Computed values

PET-OMat-S+D3(BJ) (machine-learned potential) gives BBr3 in P63/m (at 8 GPa) a K0 of 48 GPa.
PBEsol gives Ta2MoFe in Fm-3m a K0 of 249 GPa.
EAM (force field) predicts that NiFe3 in P4/mmm has a K0 of 159 GPa.
PET-OMAD-S (machine-learned potential) gives Sn3Se2Te in P2/m a K0 of 50 GPa.
MACE-MPA-0 (machine-learned potential) predicts that TiSn2O4 in P42/mbc (remark: doubtful: the cell is unstable against strain in DFT) has a K0 of 59 GPa.
Measurements on AlLaO3 (rhombohedral perovskite, R-3c) find a bulk modulus of 177 GPa (XRD). MACE-MPA-0 (machine-learned potential) predicts that AlLaO3 in P21/m has a K0 of 114 GPa.
PBEsol predicts that HfCa2O4 in I4/mmm (at 15 GPa) has a K0 of 199 GPa.
PET-OMat-S (machine-learned potential) gives Zr2MnIn in P4/mmm a K0 of 105 GPa.
PET-OMat-S (machine-learned potential) predicts that CdMg3O4 in Cmmm has a K0 of 144 GPa.
r2SCAN gives CaRbSbI6 in P312 a K0 of 10 GPa.
r²SCAN+D3(BJ) predicts that Ga3Se2S in P3m1 has a K0 of 36 GPa.
PBEsol gives AuPd2Te6 in P-31m a K0 of 72 GPa.